Calculations on Cs2AgYF6 in I4/mmm with PBE yield a theoretical electronic band gap of 3.32 eV.

With LDA, we obtain for Ga2BP3 in P3m1 a theoretical electronic band gap of 0.72 eV.

Calculations on Cd2SbNbAs4 in Pmm2 with r²SCAN yield an E_f of -0.05 eV/atom.

With PBEsol, we obtain for RbKS3 in Cmc21 (+1.5% uniaxial strain along [001]) a volume of 27.8 Å³/atom.

With PBEsol, we obtain for Zr3CN in R3c (+2% biaxial strain in the (10-10) plane, other dimensions held) a density of states N(E) averaged over approximately EF ± 0.2 eV of 0.782 states/eV per atom.

With PBEsol, we obtain for a sheet of Hf4VSnS12 (remark: doubtful: the run may have ended in a false, metastable or unconverged electronic or spin state) a VBM depth below vacuum of 5.96 eV.

Calculations on rock-salt VN in Fm-3m with PBEsol yield a density of states N(E) averaged over approximately EF ± 0.2 eV of 0.800 states/eV per atom.

Calculations on ScAlN2 in P4/mmm (-2% uniaxial strain along [100]) with RPBE yield a ΔE vs. the undeformed cell of 5.568 meV/atom and a uniaxial stress σ (positive in tension) of -8.478 GPa.

Calculations on CuF2 in Pbca with optB88-vdW yield a magnetic moment of 0.00 μB/atom.

Calculations on Zr4O7Te in Pmm2 (-1.2% uniaxial strain along [010]) with PET-OMAD-S (machine-learned potential) yield a volume of 14.0 Å³/atom.

With MACE-MPA-0 (machine-learned potential), we obtain for PdCoGe2 in Pmm2 a bulk modulus K of 124 GPa.

With GW (G0W0 from PBE), we obtain for GeSi3 in R3m (+2% biaxial strain in the (0001) plane) a theoretical smallest valence-to-conduction band gap at the same k-point of 1.200 eV.

Calculations on Cd5SeTe4 in I-4 with PET-OMat-S+D3(BJ) (machine-learned potential) yield a volume of 33.4 Å³/atom.

Calculations on GeSi5N8 in Pm (+3.38% shear strain between [001] and [010]) with PBEsol yield a theoretical smallest valence-to-conduction band gap at the same k-point of 4.096 eV.

As measured, unstrained InAs (F-43m) has a highest zone-centre phonon of 216.3 cm⁻¹ (Raman line scan). With PBEsol+D3(BJ)-ATM, we obtain for ZB InAs (+0.75% biaxial strain in the (110) plane) (remark: without LO-TO splitting) a maximum zone-center phonon frequency (no LO-TO splitting) of 215 1/cm.

With PBEsol, we obtain for Te2V2O9 in Fdd2 (+3% biaxial strain in the (001) plane, other dimensions held) (remark: doubtful) a hole effective mass (harmonic mean over directions) of 2.744 m0.

Calculations on TiTaCo6 in P4/mmm (+3% biaxial strain in the (100) plane) with EAM (force field) yield a volume of 12.7 Å³/atom.

Calculations on BaSr2Hf3O9 in P-3m1 with HSE06 yield a theoretical electronic band gap of 5.24 eV.

Calculations on tetragonal perovskite SrHfO3 (+0.75% uniaxial strain along [100]) with PBE yield a volume of 14.0 Å³/atom.

Calculations on Ga5As2Sb3 in R3m (+2% biaxial strain in the (0001) plane) with SevenNet-l3i5+D3(BJ) (machine-learned potential) yield a ΔE vs. the undeformed cell of 6.289 meV/atom and an avg. in-plane stress (+ = tension) of 1.881 GPa.

Experiment gives V (Im-3m) a density of 6 g/cm³ (298 K) and a = 3.039 Å (293 K). Calculations on V in Im-3m with PBEsol yield a D_calc of 6.534 g/cm³, a ⟨dNN⟩ of 2.562 Å, a lattice constant a of 2.958 Å and an average nearest-neighbor distance at the 8-coordinate V site of 2.562 Å.

With r2SCAN0, we obtain for MnPSe3 in C2/m (on the lattice of MnPS3) a magnetic moment of 0.00 μB/atom.

With PBEsol, we obtain for BaSnNb2O6 in P4/mmm (at 10 GPa) a density of states N(E) averaged over approximately EF ± 0.2 eV of 0.288 states/eV per atom.

Calculations on Ga3Al2Sb5 in I-4m2 with PBE (remark: doubtful: the gap is so narrow that the bands may be inverted) yield an effective mass of electrons of 0.02 m0.

With GW (G0W0 from PBE), we obtain for Cu2InGaO4 in P-3m1 a theoretical electronic band gap of 1.43 eV.

Calculations on WNbSi2 in Pmc2_1 with SevenNet-0 (machine-learned potential) yield a volume of 15.0 Å³/atom.

When Al3GaO6 (alloy, R-3c) is measured, the band gap is 7.88 eV (film, XPS energy-loss onset). With PBEsol, we obtain for Al3GaO6 in Cm a theoretical electronic band gap of 3.83 eV.

With PET-MAD-S 1.6 (machine-learned potential), we obtain for AuSbAsI in R3m (remark: without LO-TO splitting) a maximum zone-center phonon frequency (no LO-TO splitting) of 181 1/cm.

Calculations on an atomically thin sheet of HfVSe2Te2 with PBE (remark: doubtful) yield a work function of 4.84 eV.

With r²SCAN, we obtain for Ba2ZrTiO6 in P4/mmm (at 6 GPa) (remark: doubtful) a hole effective mass (harmonic mean over directions) of 1.165 m0.

With PBE, we obtain for Mn2AlB2 MAB phase in Cmmm a longest B bond length in the first coordination shell of 1.744 Å.

With HSE06@PBE, we obtain for an atomically thin sheet of Sn2S3Se a theoretical smallest valence-to-conduction band gap at the same k-point of 1.919 eV.